Computed values

NaLaHf2O6 (P4/mmm), at 6 GPa by PBEsol → V/N 13 Å3/atom
AuNi6Al (P4/mmm) by PBEsol → V/N 11 Å3/atom
tetragonal Fe<sub>3</sub>Co<sub>2</sub> (I4/mmm, no. 139), biaxial ε<sub>∥</sub> = +2.25%, (001) plane by PBEsol → avg. in-plane stress (+ = tension) 6.326 GPa
tetragonal In<sub>2</sub>AlP<sub>3</sub> (I-4m2, no. 119), lattice parameters set to In<sub>2</sub>AlAs<sub>3</sub> values by PBE → orientationally averaged effective hole mass (harmonic average) 0.111 m_0
tetragonal CaMgNF (I-4m2, no. 119) by HSE06@PBE → calculated E<sub>g</sub>^dir 2.198 eV
MoSe<sub>2</sub>, nanosheet by PBEsol → conduction band minimum below the vacuum level 3.8 eV
SnRuAs2 (R3m), at 2 GPa by PBEsol → DOS near E<sub>F</sub> (about ±0.2 eV) 0.567 states/eV per atom, average Fermi velocity 4.871 10⁵ m/s
tetragonal ordered Hg<sub>0.5</sub>Zn<sub>0.5</sub>Te (P-4m2, no. 115), uniaxial strain ε = -2.25% along [110] by Stillinger-Weber (force field) (remark: without LO-TO splitting) → highest Γ-point phonon frequency 262 cm⁻¹
ZrMoN2 (P-3m1), -2% uniaxial strain along [0001] by PBE → DOS near E<sub>F</sub> (about ±0.2 eV) 0.355 states/eV per atom
K₂TiMoO₆ (P4/mmm), at 20 GPa by r2SCAN → V/N 11 Å3/atom
CrSi2 (P6422), +2.4% uniaxial strain along [0001] by PBEsol (remark: without LO-TO splitting) → highest Γ-point phonon frequency 468 cm⁻¹; vs experimental value: CrSi2 (P6222): highest zone-centre phonon 456 cm⁻¹ (the highest Raman-active mode, at 295 K, by Raman spectroscopy, on a single crystal)
rhombohedral ScNbC<sub>2</sub> (R-3m, no. 166), biaxial ε<sub>∥</sub> = +0.5%, (0001) plane by SevenNet-0 (machine-learned potential) → strain energy E<sub>s</sub> 0.702 meV per atom, avg. in-plane stress (+ = tension) 1.818 GPa
monoclinic HfTi<sub>2</sub>VO<sub>8</sub> (Cm, no. 8), +3% equibiaxial strain in (001), other strain components zero by PBE+U → largest local magnetic moment (spin contribution) 1.079 μ_B
Pb3F5I (Cmc21), +3.6% shear strain between [010] and [100] by r2SCAN → orientationally averaged effective hole mass (harmonic average) 1.419 m_0, strain energy E<sub>s</sub> 0.384 meV per atom, τ 0.242 GPa
tetragonal Sr<sub>2</sub>HfSnO<sub>6</sub> (P4/mmm, no. 123) by HSE06@PBE → calculated energy gap 4.5 eV
In4Al3GaS12 (R3) by SevenNet-l3i5 (machine-learned potential) → frequency of the lowest Γ-point optical mode (negative values denote imaginary frequencies) 54.72 cm⁻¹
anatase-type ZrO<sub>2</sub>, biaxial ε<sub>∥</sub> = +1.5%, (001) plane by PBEsol → static dielectric constant κ 17; vs experimental value: unstrained ZrO2 (phase not stated): static permittivity 25 (approximate value)
Nb by PBEsol → single-crystal elastic constant C44 18.49 GPa; vs experimental value: C44 28.5 GPa (300 K)
rutile SnO<sub>2</sub> by PBE → arithmetic mean of the Voigt and Reuss shear moduli 84.25 GPa, aggregate Young's modulus Y (VRH) 217.2 GPa, single-crystal elastic constant C11 209.4 GPa, single-crystal elastic constant C12 140.3 GPa, single-crystal elastic constant C13 127.8 GPa; vs experimental value: shear modulus 101.7 GPa, Young's modulus 263 GPa (298 K), C11 261.7 GPa (single crystal), C12 177.2 GPa (cassiterite (rutile structure), 298 K), C13 155.5 GPa (cassiterite (rutile structure), 298 K)
hexagonal ZrN (P6<sub>3</sub>/mmc, no. 194) by vdW-DF-cx (remark: doubtful) → average Fermi velocity 4.701 10⁵ m/s
tetragonal Cs<sub>2</sub>BaPbCl<sub>6</sub> (P4/mmm, no. 123) by PBE+D3 → conduction-band effective mass 0.38 m_0
hexagonal ordered Ta<sub>0.4</sub>Nb<sub>0.6</sub>N (P-6m2, no. 187) by PBEsol (remark: doubtful) → DOS near E<sub>F</sub> (about ±0.2 eV) 0.072 states/eV per atom
monoclinic RuNiGeSi (P2<sub>1</sub>, no. 4), uniaxial strain ε = +1% along [010] by PET-OMat-S (machine-learned potential) → strain energy E<sub>s</sub> 0.616 meV per atom, uniaxial stress (+ tensile, − compressive) 1.477 GPa
tetragonal ordered Ba<sub>0.5</sub>Ca<sub>0.5</sub>HfO<sub>3</sub> (P4/mmm, no. 123) by LDA → conduction-band effective mass 0.46 m_0